{"compound": "orthorhombic Ca2YH2F5", "space_group": "Imm2, orthorhombic", "method": "r²SCAN", "atomic volume [Å^3/atom]": 12}
{"compound": "rhombohedral Li3Ge", "space_group": "R-3m, rhombohedral", "method": "r²SCAN", "atomic volume [Å^3/atom]": 15}
{"compound": "tetragonal SmTeF", "space_group": "P4/nmm, tetragonal", "method": "r²SCAN+rVV10", "atomic volume [Å^3/atom]": 21}
{"compound": "PbV2Cl6", "space_group": "R3", "method": "r²SCAN+rVV10", "atomic volume [Å^3/atom]": 24}
{"compound": "monoclinic calcium yttrium oxoborate (Ca4YO(BO3)3)", "space_group": "Cm, monoclinic", "method": "r²SCAN", "atomic volume [Å^3/atom]": 12}
{"compound": "orthorhombic thallium monochloride (TlCl)", "space_group": "Cmmm, orthorhombic", "method": "r²SCAN+rVV10", "atomic volume [Å^3/atom]": 30, "measured": "TlCl (Pm-3m): volume = 29.68 Å³/atom (diffraction)"}
{"compound": "rhombohedral Ac2MgSnO6", "space_group": "R-3, rhombohedral", "method": "r²SCAN", "atomic volume [Å^3/atom]": 13}
{"compound": "tetragonal Rb2CaH4", "space_group": "I4/mmm, tetragonal", "method": "r²SCAN+rVV10", "atomic volume [Å^3/atom]": 21, "measured": "volume = 21.57 Å³/atom (diffraction)"}
{"compound": "rhombohedral CsSmSe2", "space_group": "R-3m, rhombohedral", "method": "r²SCAN+rVV10", "atomic volume [Å^3/atom]": 33}
{"compound": "rhombohedral AuInO2", "space_group": "R-3m, rhombohedral", "method": "vdW-DF-cx", "atomic volume [Å^3/atom]": 15}
{"compound": "orthorhombic mercury monoxide (HgO)", "space_group": "Cmcm, orthorhombic", "method": "rev-vdW-DF2", "atomic volume [Å^3/atom]": 18, "measured": "HgO (Imm2): volume = 16.13 Å³/atom (diffraction)"}
{"compound": "monoclinic RbBe2F5", "space_group": "C2, monoclinic", "method": "r²SCAN", "atomic volume [Å^3/atom]": 14, "measured": "RbBe2F5 (P1): volume = 14.31 Å³/atom (diffraction)"}
{"compound": "cubic SmLu", "space_group": "Fd-3m, cubic", "method": "r²SCAN", "atomic volume [Å^3/atom]": 31}
{"compound": "Co3ZnN", "space_group": "Pm-3m", "method": "r²SCAN", "atomic volume [Å^3/atom]": 10}
{"compound": "tetragonal LiMoSi", "space_group": "P4/nmm, tetragonal", "method": "GGA-PBEsol", "atomic volume [Å^3/atom]": 16}
{"compound": "tetragonal KTlF2", "space_group": "P4/mmm, tetragonal", "method": "optB86b-vdW", "atomic volume [Å^3/atom]": 20}
{"compound": "Tl3Ag2Te6", "space_group": "I4/mmm", "method": "GGA-PBEsol", "atomic volume [Å^3/atom]": 30}
{"compound": "LaCrO3", "space_group": "R-3c", "method": "r²SCAN+U+rVV10", "atomic volume [Å^3/atom]": 12, "measured": "volume = 11.79 Å³/atom (diffraction)"}
{"compound": "trigonal TaBeAl3C4", "space_group": "P-3m1, trigonal", "method": "r²SCAN", "atomic volume [Å^3/atom]": 11}
{"compound": "tetragonal LaCuSb2", "space_group": "P4/nmm, tetragonal", "method": "r²SCAN+rVV10", "atomic volume [Å^3/atom]": 25}
{"compound": "cubic TmNi2Sn", "space_group": "Fm-3m, cubic", "method": "r²SCAN", "atomic volume [Å^3/atom]": 16}
{"compound": "orthorhombic rubidium germanium triiodide (RbGeI3)", "space_group": "Pna2_1, orthorhombic", "method": "r²SCAN+rVV10", "atomic volume [Å^3/atom]": 41, "measured": "RbGeI3 (Pm-3m): volume = 43.07 Å³/atom (diffraction)"}
{"compound": "rhombohedral SrHgO2", "space_group": "R-3m, rhombohedral", "method": "r²SCAN+rVV10", "atomic volume [Å^3/atom]": 20, "measured": "SrHgO2 (P3221): volume = 20.14 Å³/atom (diffraction)"}
{"compound": "orthorhombic niobium oxide tribromide (NbOBr3)", "space_group": "Imm2, orthorhombic", "method": "r²SCAN+D4", "atomic volume [Å^3/atom]": 28}
{"compound": "HgCdGeTe4", "space_group": "I-4", "method": "r²SCAN+rVV10", "atomic volume [Å^3/atom]": 33}
{"compound": "monoclinic Cd(NO3)Br", "space_group": "Pc, monoclinic", "method": "r²SCAN+rVV10", "atomic volume [Å^3/atom]": 17}
{"compound": "triclinic (NO2)NO2Cl2F4", "space_group": "P1, triclinic", "method": "r²SCAN+D4", "atomic volume [Å^3/atom]": 16}
{"compound": "hexagonal dihafnium sulfide (Hf2S)", "space_group": "P6_3/mmc, hexagonal", "method": "r²SCAN+rVV10", "atomic volume [Å^3/atom]": 19}
{"compound": "monoclinic bismuth orthotantalate (BiTaO4)", "space_group": "C2/c, monoclinic", "method": "vdW-DF-cx", "atomic volume [Å^3/atom]": 14, "measured": "BiTaO4 (Pnna): volume = 13.72 Å³/atom (diffraction)"}
{"compound": "trigonal Rb2Al2As2O7", "space_group": "P-3m1, trigonal", "method": "r²SCAN", "atomic volume [Å^3/atom]": 17}
{"compound": "tetragonal La2GeMoO8", "space_group": "I-4, tetragonal", "method": "r²SCAN", "atomic volume [Å^3/atom]": 14}
{"compound": "cubic Sc4Ir7Si6", "space_group": "Im-3m, cubic", "method": "r²SCAN", "atomic volume [Å^3/atom]": 15}